DFT results

ordered Ga₀.₂₅Al₀.₇₅N in P3m1, +3% biaxial strain parallel to (0001)
functional: PBEsol
lowest optical phonon frequency at Γ (imaginary shown as negative): 137.6 cm-1
relative permittivity εr (electronic contribution, averaged over directions): 4.963

BaCaF4 in R-3m
functional: PBEsol
average volume per atom: 16.4 Å³/atom

ordered InP₀.₅As₀.₅ in P3m1
functional: PBE
calculated band gap: 0.00 eV

AgAu2Bi in F-43m
functional: PBE+D3(BJ)
average volume per atom: 20.2 Å³/atom

Pt5Ni3Si8 in Pm, at 4.5 GPa
functional: PET-OMat-S (machine-learned potential)
average volume per atom: 13.8 Å³/atom

Ag5CuGaSn in Pmm2, +1.5% uniaxial strain along [100]
functional: PBE
electronic DOS in a window of about ±0.2 eV centered on the Fermi energy: 0.280 states/eV per atom
energy difference ΔE with respect to the unstrained lattice: 1.032 meV per atom
σ_uniaxial (tensile > 0): 1.236 GPa

GeSi9 in I-4
functional: revPBE
remark: doubtful: it includes the strain energy of another functional's geometry
formation energy per atom: 0.02 eV/atom

GeSnS₂Se₂, atomically thin sheet, uniaxial strain of +2.4% parallel to the shortest primitive vector
functional: GLLB-SC
direction-averaged hole mass mh (harmonic mean): 0.531 m_e

ZrN (zirconium(III) nitride) in Fm-3m, 9 GPa
functional: revPBE
DOS at EF: 0.338 states/eV per atom
⟨vF⟩: 10.11 10⁵ m/s

RbOH (rubidium hydroxide) in Cmcm, -1% biaxial strain parallel to (001)
functional: PW91
calculated direct band gap: 3.045 eV

cubic aluminum monophosphide, +1% biaxial strain parallel to (001)
functional: PBEsol
εs: 10.5
measured: unstrained AlP (zincblende, F-43m): static permittivity = 9.8

YGe₂SbS₅, atomically thin sheet
functional: PBE
remark: doubtful
electron affinity (EA): 4.75 eV

intermetallic PtAu₇ in Fm-3m
functional: PBE
D_calc: 18.55 g/cc
average distance from each atom to its closest neighbor: 2.920 Å
a: 8.260 Å
mean distance between the platinum site and the 12 closest atoms: 2.920 Å

mohite (dicopper tin trisulfide), -2% biaxial strain parallel to (001)
functional: PW91
average volume per atom: 20.3 Å³/atom
measured: unstrained Cu2SnS3 (Cc): volume = 20.06 Å³/atom (293 K, diffraction)

ordered W₀.₇₅Mo₀.₂₅S₂ in Imm2, uniaxial strain ε = -1% along [100]
functional: vdW-DF-cx
direction-averaged hole mass mh (harmonic mean): 0.659 m_e

ThCr2Si2-type LaCo₂P₂
functional: r2SCAN
electronic DOS in a window of about ±0.2 eV centered on the Fermi energy: 0.590 states/eV per atom
spin polarization near the Fermi level: 24.50 %
largest local magnetic moment (spin contribution): 0.641 μ_B
measured: ordered moment = 0.46 μB (single crystal, for Co, 2 K, spontaneous magnetisation per Co)

ordered SnSe₀.₅Te₀.₅ in P4/mmm
functional: MACE-MPA-0 (machine-learned potential)
average volume per atom: 30.3 Å³/atom

PtCdSeTe in P4/mmm
functional: PBEsol
formation energy per atom: -0.16 eV/atom

intermetallic PdAu₃Sn in P3m1
functional: SCAN
electronic DOS in a window of about ±0.2 eV centered on the Fermi energy: 0.402 states/eV per atom

IrP₂ (iridium diphosphide) in P2₁/c
functional: PBEsol
calculated band gap: 0.73 eV
measured: optical gap = 1.1 eV (arsenopyrite, single crystal, 295 K, contains 0.24 wt% Sn and 0.006 wt% Cu, optical absorption)

intermetallic Ba₃MnAg₁₀ in Immm
functional: PBE
largest local magnetic moment (spin contribution): 4.040 μ_B

WTiMo2Te8 in Pm
functional: r2SCAN+rVV10
remark: doubtful: it includes the strain energy of another functional's geometry
formation energy per atom: -0.31 eV/atom

lanthanum scandium aluminum oxide (La₂ScAlO₆) in R-3, uniaxial strain ε = +0.5% along [1-100]
functional: PBEsol
mean strain normal to the load axis: -0.154 %

indium gallium aluminum arsenide (In₂GaAlAs₄) in Pm, -1% biaxial strain parallel to (001)
functional: SevenNet-0 (machine-learned potential)
energy difference ΔE with respect to the unstrained lattice: 1.457 meV per atom
average in-plane normal stress (+ tensile, − compressive): -0.887 GPa

ordered WS₁.₅Se₀.₅ in Pmm2
functional: GFN1-xTB (tight binding)
average volume per atom: 17.5 Å³/atom

hafnium zirconium titanium oxide (Hf₂Zr₂TiO₁₀) in R-3m
functional: MACE-MPA-0 (machine-learned potential)
average volume per atom: 10.8 Å³/atom

barium chromium antimonide (BaCrSb₂) in I4/mmm, uniaxial strain ε = +0.75% along [001]
functional: PBE
magnetization M: 0.00 μB/atom

Si4Ge3Sn in R3m
functional: PBE
average volume per atom: 23.4 Å³/atom

CoNi4Si10 in I4/m
functional: LDA
formation energy per atom: -0.44 eV/atom

PbSi₂C₃ in P3m1, 3 GPa
functional: HSE06@PBE
calculated band gap: 1.16 eV

aluminum tantalum sulfide (AlTaS₄) in Cmmm, uniaxial ε_[100] = +2%, ε⊥ = 0
functional: PBEsol
average distance from each atom to its closest neighbor: 2.378 Å
d_min(S–first shell): 2.344 Å
distance from sulfur to the furthest atom in its first coordination sphere: 2.536 Å

goethite (HFeO2) in Pnma, +1.5% uniaxial strain along [100]
functional: PBE
magnetization M: 0.00 μB/atom